cubic barium zirconate, (001) plane strained biaxially by +1.5%
functional: LDA
volume: 14.7 Å³/atom
measured: unstrained BaZrO3 (Pm-3m): volume = 14.73 Å³/atom (diffraction)

La2FeAlO6 (P4/mmm), at 12 GPa
functional: PET-OMat-S (machine-learned potential)
volume: 10.6 Å³/atom

magnesium metasilicate (Imm2, No. 44), starting from the monoclinic Cm structure
functional: PBE+D3
volume: 8.8 Å³/atom
measured: MgSiO3 (Pbca): volume = 10.41 Å³/atom (diffraction)

MoFeAl<sub>6</sub> (C2/m, No. 12), (100) plane strained biaxially by +1.2%
functional: LDA
volume: 13.8 Å³/atom